Calculated properties

Compound & Space group & Case & experimental value & Theory & Volume [Å³ per atom] \\
\hline
MgCdSSe & P3m1, #156 & - & - & LDA & 25.1 \\
ZnMgO2 & P4/mmm, #123 & - & - & LDA & 9.2 \\
CsCl-type caesium iodide & - & at a pressure of 0.5 GPa & CsI (Pm-3m) at ambient pressure: volume = 47.62 Å³/atom (diffraction) & SCAN & 47.0 \\
L10 PtV & - & (100) biaxial strain, ε = +1.5% & unstrained PtV (P4/mmm): volume = 14.08 Å³/atom (diffraction) & LDA & 13.8 \\
GaZnTi2 & P4/mmm, #123 & - & - & SevenNet-0 (machine-learned potential) & 15.4 \\
AgNa3I3Br & Pm-3m, #221 & - & - & HSE & 31.0 \\
Al4Zn2La2SiGe & Amm2, #38 & - & - & GGA-PBEsol & 19.2 \\
CaRh2GaGe & I4mm & - & - & LDA & 17.3 \\